{"formula": "NbN (niobium(III) nitride)", "sg": "I4₁md", "measured": "NbN (hexagonal epsilon-NbN, P63/mmc): bulk modulus = 360 GPa (powder, synchrotron XRD in diamond-anvil cell)", "xc": "GGA-PBEsol", "bulk modulus [GPa]": 339}
{"formula": "Mo4Fe2B", "sg": "Fd-3m", "xc": "GGA-PBE", "largest spin moment on one atom [μB]": 1.840}
{"formula": "MgFeF₄", "sg": "Cmmm", "case": "[001] axis strained uniaxially by -0.75%", "xc": "GGA-PBEsol", "volume [Å³ per atom]": 12}
{"formula": "GeSiN₂O", "sg": "P2₁", "case": "[010] axis strained uniaxially by -1%", "xc": "GGA-PBE", "energy relative to the unstrained cell [meV/atom]": 1.222, "uniaxial stress, positive in tension [GPa]": -2.500}
{"formula": "Mo₂SSe₂Te", "sg": "P3m1", "xc": "PBE+D3(BJ)", "volume [Å³ per atom]": 20}
{"formula": "ordered Hf₀.₅Zr₀.₅O₂", "sg": "R3̄m", "xc": "SevenNet-0 (machine-learned potential)", "volume [Å³ per atom]": 11}
{"formula": "Ba2ZnMoO6", "sg": "Fm-3m", "xc": "GGA-PBE", "formation energy [eV per atom]": -2.4}
{"formula": "BaSrTi₂O₆ (BST 50/50)", "sg": "Fm3̄m", "measured": "Ba0.5Sr0.5TiO3 (alloy, Pm-3m): optical gap = 3.2 eV (film, spin-coated at 8000 rpm on Si(100), annealed 850 C, reflectance Tauc plot)", "xc": "HSE03", "computed band gap [eV]": 3.0}
{"formula": "ScBi2FeO6", "sg": "R3", "case": "+2.25% shear strain between [11-20] and [0001]", "xc": "PBEsol0", "remark": "not the ground state", "magnetic moment [μB per atom]": 0.5}
{"formula": "2H-chromium diselenide", "case": "biaxial ε∥ = +1%, (0001) plane", "measured": "CrSe2 (1H (trigonal prismatic) monolayer, P63/mmc): band gap = 0.75 eV (monolayer, film, nanostructure, scanning tunneling spectroscopy)", "xc": "PBE0", "computed band gap [eV]": 1.7}
{"formula": "K₂PbPBr", "sg": "Cmmm", "xc": "PET-OMAD-S (machine-learned potential)", "remark": "without LO-TO splitting", "highest zone-center phonon [cm⁻¹]": 214}
{"formula": "ordered Hf₀.₂₅Zr₀.₇₅Se₂", "sg": "Pm", "xc": "DFT-LDA", "computed band gap [eV]": 0.4}